## LaTi2Ga2 (I4/mmm), on the lattice of LaSc2Ga2
HSE06 hybrid DFT results
net spin moment: 0.63 Bohr magnetons per atom

## CrZrWN3 (P3m1, no. 156)
optB88-vdW results
average volume per atom: 10.3 Å³ per atom

## CaSc2ZrO6 (R3, no. 146)
r2SCAN meta-GGA results
static relative permittivity: 17.5

## SnPbAuI7 (P1)
DFT (PBEsol) results
isotropic aggregate VS: 1.142 km/s
Debye temperature ΘD from the average sound velocity: 113.1 K

## In5AlP3As3 (P3m1)
TASK results
CBM effective mass: 0.10 m₀

## Ba3AlO (Pm-3m, no. 221), on the lattice of Ba3InO
DFT-LDA results
average DOS within approximately ±0.2 eV of the Fermi level: 0.948 states/eV per atom

## Sb2OSeS (P1, no. 1)
r2SCAN meta-GGA results
remark: doubtful
hole effective mass mh* harmonically averaged over directions: 0.691 m₀

## famatinite Cu3SbS4
LDA (VWN) results
average DOS within approximately ±0.4 eV of the Fermi level: 0.297 states/eV per atom

## CdZn3Te2Se2 (Pmm2)
MACE-MPA-0 (machine-learned potential) results
isotropic aggregate VS: 1.927 km/s
Debye temperature ΘD from the average sound velocity: 210.8 K

## HfAlSe (P4/nmm, no. 129)
optB88-vdW results
average DOS within approximately ±0.2 eV of the Fermi level: 0.464 states/eV per atom

## InVO4 (Cmcm), +0.75% biaxial strain in the (100) plane
DFT (PBEsol) results
remark: without LO-TO splitting
highest phonon wavenumber at q = 0 (without LO–TO splitting): 927 cm⁻¹
expt.: unstrained InVO4 (Cmcm): highest zone-centre phonon 918 cm⁻¹ (Raman)

## Ti6Si2P (P-62m, no. 189), on the lattice of Ti6Ga2P
HSE06 hybrid DFT results
calculated energy band gap: 0.00 eV

## Ag3SbO4 (R3c, no. 161)
r2SCAN meta-GGA results
average DOS within approximately ±0.4 eV of the Fermi level: 0.363 states/eV per atom

## Sr2CoO3 (Immm)
BEEF-vdW results
E_form: -2.22 eV atom⁻¹

## W8NbMo (P-1, no. 2)
HSEsol+SOC results
average volume per atom: 15.7 Å³ per atom

## RuNO2F6 (Cmmm, no. 65), at 1.5 GPa
r²SCAN+D3(BJ) results
frequency of the lowest Γ-point optical mode (negative values denote imaginary frequencies): -29.94 cm⁻¹

## Rb2CaThO4 (P2/m, no. 10), +3.6% biaxial strain in the (010) plane, other dimensions held
HSE06+BSE results
real part of the complex refractive index at 589 nm with excitonic effects: 1.964

## Rb6OTe2 (Fm-3m)
N12 results
remark: without LO-TO splitting
highest phonon wavenumber at q = 0 (without LO–TO splitting): 284 cm⁻¹

## Ru3Rh2Pt (P3m1, no. 156)
DFT (PBEsol) results
bulk modulus B0: 316 GPa

## MgIrGa (I4mm, no. 107)
RPA@r²SCAN results
remark: doubtful: it includes the strain energy of another functional's geometry
E_form: -0.43 eV atom⁻¹

## Sc2SSe2 (Immm), +1.5% biaxial strain in the (001) plane
MS0 results
strain energy: 4.109 meV per atom
⟨σ∥⟩ (tension positive): 2.149 GPa

## Y2HfN3 (P-3m1)
PET-OMAD-S (machine-learned potential) results
G_VRH: 137.0 GPa
Young's modulus (Voigt–Reuss–Hill average): 333.9 GPa
elastic stiffness coefficient c11: 371.7 GPa
elastic stiffness coefficient c12: 97.73 GPa
elastic stiffness coefficient c13: 120.6 GPa
elastic stiffness coefficient c33: 357.9 GPa

## K2GaF5 (P4/mmm, no. 123)
r²SCAN+SOC results
E_form: -3.04 eV atom⁻¹

## Sc4Bi3Te (Cmmm, no. 65)
HSE06 hybrid DFT results
Debye temperature ΘD from the average sound velocity: 253.8 K